{"compound": "WMoSe4", "space_group": "Pmmn", "system": "-0.5% biaxial strain in the (010) plane", "method": "GFN1-xTB (tight binding)", "V/N [Å³ per atom]": 19.2}
{"compound": "anti-CdI2-type Ta₂C", "system": "biaxially strained by -2% in the (0001) plane", "method": "DFT-PBEsol", "V/N [Å³ per atom]": 13.3, "measured": "unstrained Ta2C (P-3m1): volume 13.77 Å³/atom (293 K, diffraction)"}
{"compound": "half-Heusler TiCoSb", "system": "uniaxial strain ε = +1.2% along [110]", "method": "DFT (r2SCAN)", "V/N [Å³ per atom]": 16.8}
{"compound": "HfZrNb₃CN₄", "space_group": "Imm2", "method": "PET-OMAD-S (machine-learned potential)", "V/N [Å³ per atom]": 11.1}
{"compound": "Sr2FeTl2O6", "space_group": "I4/mmm", "method": "PBE+U", "V/N [Å³ per atom]": 15.1}
{"compound": "MoFeNi2", "space_group": "Pmmm", "system": "+2% biaxial strain in the (001) plane", "method": "MACE-MPA-0 (machine-learned potential)", "V/N [Å³ per atom]": 12.6}
{"compound": "SnSi₇C₈", "space_group": "P3m1", "method": "DFT-PBE", "V/N [Å³ per atom]": 11.2}
{"compound": "CaSrTi₂O₆", "space_group": "P4mm", "method": "rigid-ion Morse (force field)", "remark": "doubtful", "V/N [Å³ per atom]": 11.7}
{"compound": "In₃GaSe₂S₂", "space_group": "P3m1", "system": "at 6 GPa", "method": "PBE+D3(BJ)", "V/N [Å³ per atom]": 23.2}
{"compound": "Sn5SeTe4", "space_group": "I4/mmm", "method": "PET-OMAD-S (machine-learned potential)", "V/N [Å³ per atom]": 30.1}
{"compound": "ThB₂C", "space_group": "R3̄m", "method": "r²SCAN+SOC", "V/N [Å³ per atom]": 12.4}
{"compound": "YPb₂TaO₆", "space_group": "P4/mmm", "system": "at 4 GPa", "method": "PET-OMat-S (machine-learned potential)", "V/N [Å³ per atom]": 14.6}
{"compound": "Ti₂TaNbSi₈", "space_group": "Cm", "system": "uniaxial strain ε = +0.5% along [001]", "method": "PET-MAD-S 1.6 (machine-learned potential)", "V/N [Å³ per atom]": 14.4}
{"compound": "fcc Rb", "method": "DFT-PBEsol", "V/N [Å³ per atom]": 86.7, "measured": "Rb (Im-3m): volume 88.23 Å³/atom (77 K, diffraction)"}
{"compound": "4H-Ge", "space_group": "P63/mmc", "system": "started as P63/mmc", "method": "DFT (r2SCAN)", "V/N [Å³ per atom]": 22.9, "measured": "Ge (Fd-3m): volume 22.64 Å³/atom (298 K, diffraction)"}
{"compound": "Zr₆AlSb", "space_group": "C2/m", "system": "biaxially strained by -1% in the (001) plane", "method": "SevenNet-l3i5 (machine-learned potential)", "V/N [Å³ per atom]": 21.9}